Simulation summary

According to HSE03, CdMgSeS in Pmm2 ((001) biaxial strain, ε = -1.5%) has a lowest optical phonon at the zone centre (negative if imaginary) of 33.53 cm⁻¹.
According to DFT (PBEsol), In2BiSbSe4 in P2/m (-0.8% biaxial strain in the (001) plane) has an energy relative to the unstrained cell of 0.706 meV/atom and a mean in-plane stress, positive in tension of -0.535 GPa.
According to hybrid DFT (HSE06), ZnS in P63mc has a lattice constant a of 3.836 Å, a lattice constant c of 50.13 Å, a density of 4.053 g/cm³, a mean distance to the nearest neighbour of 2.349 Å, a shortest distance from Zn to its first shell of neighbours of 2.349 Å and a longest distance from Zn to its first shell of neighbours of 2.352 Å. Measurements on it find a = 3.82, c = 50.08 Å (16-layer polytype, diffraction). Measurements on ZnS (phase not stated) find a density of 4.102 g/cm³.
According to PET-OMAD-S (machine-learned potential), TiRuCuSn in I-4m2 has a volume of 15 Å³ per atom.
According to vdW-DF3-opt2, Hf3BN2 in Immm (remark: doubtful: it includes the strain energy of another functional's geometry) has a formation energy of -1.6 eV per atom.
At the PET-OMAD-S (machine-learned potential) level, Ag3Cu in Pm-3m shows a longitudinal speed of sound in a polycrystal of 4.106 km/s, a transverse speed of sound in a polycrystal of 1.948 km/s and an elastic Debye temperature of 262.5 K.
At the PET-OMAD-S (machine-learned potential) level, PbIn2HgCl4 in C2/m shows a shear modulus (Hill average) of 8.16 GPa, a Young's modulus (Hill average) of 21.62 GPa, a Poisson's ratio (Hill average) of 0.324, a longitudinal speed of sound in a polycrystal of 2.354 km/s, a transverse speed of sound in a polycrystal of 1.200 km/s and an elastic Debye temperature of 131.0 K.
According to DFT (PBEsol), wurtzite ZnSe in P63mc (at 2 GPa) has a volume of 22 Å³ per atom. Experimentally, ZnSe (P63mc) at ambient pressure has a volume of 22.39 Å³/atom (diffraction).